DFT results

PET-MAD-S 1.6+D3(BJ) (machine-learned potential) gives aurivilliusite (Hg2IO) a cell volume per atom of 25.3 Å3/atom. Experimentally, it has a volume of 25.21 Å³/atom (diffraction). PBE+U predicts that rhombohedral Cs2F12Ni3Zr (space group R-3m) has a unit-cell edge length a of 7.447 Å and a lattice constant c of 19.19 Å. DFT (PBE) gives a two-dimensional structure of BrPV (isotropic in-plane strain of +1%) a density of states within about 0.2 eV of the Fermi energy of 0.868 states/eV per atom and a maximum spin magnetic moment on a single atom of 0.188 μB. DFT (PBEsol) gives trigonal C8Si7Sn (space group P3m1) an average electron effective mass of 0.38 mₑ. vdW-DF predicts that cubic OZn (space group F-43m) has a VRH shear modulus G of 49.11 GPa, a modulus of elasticity (Hill average) of 131.8 GPa and a second-order elastic constant C44 of 75.76 GPa. As measured, OZn (P63mc) has a Young's modulus of 122 GPa (single crystal). As measured, OZn (zincite, P63mc) has a shear modulus of 46.8 GPa (298 K, isotropic average). DFT (PBEsol) predicts that hcp Ru (space group P6_3/mmc) has a cell volume per atom of 13.2 Å3/atom. In the lab, it shows a volume of 13.57 Å³/atom (diffraction). r2SCAN meta-GGA gives monoclinic Mo3N4W (space group C2/m) (+3% uniaxial deformation along [010], cell otherwise fixed) a density of states within about 0.2 eV of the Fermi energy of 0.427 states/eV per atom, an E(ε) − E(0) of 16.23 meV atom⁻¹ and a uniaxial stress (+ tensile, − compressive) of 17.01 GPa. DFT (PBEsol) gives cubic F2Sr (space group Fm-3m) ((110)-plane biaxial strain: -1%) a crystallographic density Dx of 4.399 g/cm³, an average nearest-neighbor distance of 2.478 Å, a shortest bond length from F to its first coordination sphere of 2.478 Å, a largest F–ligand distance in the first coordination shell of 2.498 Å and an out-of-plane strain normal to (110) of 0.874 %. In experiments on unstrained F2Sr (Fm-3m), the density is 4.24 g/cm³ (293 K). CHGNet 0.3.0 (machine-learned potential) predicts that tetragonal NaNbO3 (space group P4/mbm) ((110)-plane biaxial strain: +1%) has a cell volume per atom of 12.7 Å3/atom. Measurements on unstrained NaNbO3 (Pbcm) find a volume of 11.92 Å³/atom (diffraction). DFT (PBE) predicts that PbCaHf2O6 (space group P4/mmm) has an average electron effective mass of 0.63 mₑ. MACE-MPA-0 (machine-learned potential) predicts that Cd4SSeTe2 (space group R3m) has a compression modulus of 38 GPa. DFT (PBE) gives NbSiC2 (space group P3m1) a second-order elastic constant C33 of 372.8 GPa and a second-order elastic constant C44 of 38.07 GPa. DFT (PBEsol) predicts that cubic CTi (space group Fm-3m) (keeping the TiN lattice) has a Hill-averaged Poisson ratio of 0.235, a longitudinal sound speed in the polycrystalline material of 10.85 km/s, a vt (polycrystal) of 6.384 km/s and a Debye characteristic temperature from elastic data of 1002 K. Experimentally, unstrained CTi (Fm-3m) has a Poisson's ratio of 0.181 (ceramic), a longitudinal speed of sound of 10.09 km/s (ceramic, 96% dense, pulse-echo ultrasonic), a transverse speed of sound of 6.1 km/s (ceramic, 96% dense, pulse-echo ultrasonic) and a Debye temperature of 841 K. HSE06 hybrid DFT predicts that rhombohedral AlClInP (space group R3m) has a calculated band gap of 0.97 eV. PBE+D3(BJ) predicts that trigonal Al4SSe2Te (space group P3) has a hole conductivity effective mass (directional harmonic mean) of 0.460 mₑ and an E − E(P3m1 ordering) of -28.98 meV atom⁻¹. HSE06 hybrid DFT predicts that a two-dimensional structure of BrCu (keeping the CuI lattice) has a calculated band gap of 3.18 eV. DFT (PBE) gives monoclinic N4O6Ti5Zr (space group Cm) ((001)-plane biaxial strain: +0.5%) a largest Zr–ligand distance in the first coordination shell of 2.264 Å and an out-of-plane strain normal to (001) of -0.314 %. PET-OMat-S (machine-learned potential) gives rhombohedral MgSnTe2 (space group R-3m) a compression modulus of 42 GPa. WC gives TaC (space group F-43m) a density of states within about 0.2 eV of the Fermi energy of 0.364 states/eV per atom, an average Fermi velocity of 6.876 10⁵ m/s, a VRH shear modulus G of 82.06 GPa, a modulus of elasticity (Hill average) of 220.6 GPa and a ΔE relative to the B1 phase of 599.2 meV atom⁻¹. In experiments on TaC (B1, Fm-3m), the shear modulus is 220 GPa (300 K). In experiments on TaC (Fm-3m), the Young's modulus is 560 GPa. r2SCAN meta-GGA gives cubic In2S4Zn (space group Fd-3m) a calculated lowest direct bandgap of 2.115 eV. Measurements on In2S4Zn (hexagonal, P63mc) find a band gap of 2.5 eV (powder, 300 K, UV-Vis diffuse reflectance). PBE+D3 predicts that delta′-Al3Li (space group Pm-3m) has a density of states within about 0.2 eV of the Fermi energy of 0.309 states/eV per atom and an average Fermi velocity of 12.02 10⁵ m/s. PBE0@PBE predicts that monoclinic S3Se5Sn4 (space group Cm) (Cm atomic arrangement with 50% mixed pairs) has a calculated lowest direct bandgap of 2.129 eV. r2SCAN meta-GGA predicts that triclinic PtSSe (space group P1) has a density of states within about 0.4 eV of the Fermi energy of 0.146 states/eV per atom. DFT (PBE) predicts that NaLiNb2Se6 (space group R32) has a unit-cell edge length a of 6.929 Å, a lattice constant c of 17.06 Å, a crystallographic density Dx of 4.842 g/cm³, an average nearest-neighbor distance of 2.584 Å, a shortest bond length from Se to its first coordination sphere of 2.542 Å and a largest Se–ligand distance in the first coordination shell of 2.824 Å.